{"formula": "BaMg2P2", "sg": "No. 164", "xc": "PBE+D4", "theoretical smallest direct gap [eV]": 1.751}
{"formula": "MgS2SeZn2", "sg": "No. 119", "xc": "HSE06@PBE", "theoretical smallest direct gap [eV]": 2.944}
{"formula": "wurtzite GaN (10-10) surface", "sg": "No. 186", "case": "t_film = 5.5 Å", "xc": "PBE0@PBE", "theoretical smallest direct gap [eV]": 3.922, "observed": "bulk GaN (P63mc): band gap = 3.39 eV (300 K)"}
{"formula": "4H-SZn (11-20) surface", "case": "t_film = 3.8 Å", "xc": "HSE06@PBE", "theoretical smallest direct gap [eV]": 4.119, "observed": "bulk SZn (4H, P63mc): band gap = 3.85 eV"}
{"formula": "PtSe4Sn", "sg": "No. 74", "xc": "r2SCAN", "theoretical smallest direct gap [eV]": 0.646}
{"formula": "2H-CSi (10-10) surface", "case": "10.7 Å layer with hydrogen surface passivation", "xc": "HSE06", "theoretical smallest direct gap [eV]": 4.055, "observed": "bulk CSi (3C, F-43m): smallest direct gap = 6.0 eV (298 K)"}
{"formula": "CCl2N2Sr2 (010) surface", "sg": "No. 12", "case": "t_film = 6.3 Å", "xc": "PBEsol", "theoretical smallest direct gap [eV]": 3.119}
{"formula": "rhombohedral Cl3CsGe (11-20) surface", "case": "t_film = 3.9 Å", "xc": "r2SCAN", "theoretical smallest direct gap [eV]": 3.932}
{"formula": "CdPbSeTe (11-20) surface", "sg": "No. 160", "case": "t_film = 4.4 Å", "xc": "HSE06@PBE", "theoretical smallest direct gap [eV]": 2.831}
{"formula": "Cl2Sr", "sg": "No. 58", "xc": "BLYP", "theoretical smallest direct gap [eV]": 5.329, "observed": "Cl2Sr (Fm-3m): band gap = 7.5 eV (Cl K and L2)"}
{"formula": "vacancy-ordered double perovskite Cs2SnBr6", "sg": "Fm-3m", "case": "(111) surface, 18.7 Å film", "xc": "HSE06@PBE", "theoretical smallest direct gap [eV]": 2.528}
{"formula": "Ba2LaNbO6", "sg": "No. 12", "xc": "PBEsol", "theoretical smallest direct gap [eV]": 3.261}
{"formula": "ilmenite CdO3Sn", "xc": "PBE0", "theoretical smallest direct gap [eV]": 3.580, "observed": "band gap = 3.07 eV (ilmenite)"}
{"formula": "rock-salt CsCl", "sg": "Fm-3m", "case": "(001) surface, 10.3 Å film", "xc": "HSE06@PBE", "theoretical smallest direct gap [eV]": 5.949, "observed": "bulk CsCl (Pm-3m): band gap = 8.3 eV"}
{"formula": "SnSSe", "sg": "P3m1", "xc": "HSE06@PBE", "theoretical smallest direct gap [eV]": 1.561}
{"formula": "In2SeTe", "sg": "No. 160", "case": "2D form, 2 layers thick", "xc": "HSE06", "theoretical smallest direct gap [eV]": 1.545}